Simulation summary

| Formula | Symmetry | Case | Functional | Remark | Magnetic moment per atom [Bohr magnetons per atom] | measured |
|---|---|---|---|---|---|---|
| MnPdGe (manganese palladium germanide) | P-62m | - | r²SCAN | - | 1.21 | net moment = 1.17 μB/atom (at 6 K) |
| Cr3PtSe8 | - | sheet | PBE | - | 0.57 | - |
| post-perovskite calcium iridate | - | - | r²SCAN | - | 0.00 | saturation moment per atom = 0.008 μB (polycrystal, 5 K, SQUID magnetometry) |
| Nd$_{2}$O$_{2}$Sb | I4/mmm | - | WC | - | 1.22 | - |
| Fe-Co compound FeCo$_{5}$ | P2/m | (0 0 1) surface plane, 18.1 Å thick layer | PBEsol | - | 1.80 | - |
| Co-Pd-Ni compound Co$_{2}$PdNi | Pmmm | - | PBE | - | 1.15 | - |
| LMP (LiMnPO$_{4}$) | I-4 | (1 0 0) surface plane, 7.2 Å thick layer | PBEsol | - | 0.71 | - |
| dimanganese antimonide (Mn$_{2}$Sb) | P4/nmm | (1 0 0) surface plane, 5.8 Å thick layer | LDA | not the ground state | 2.01 | - |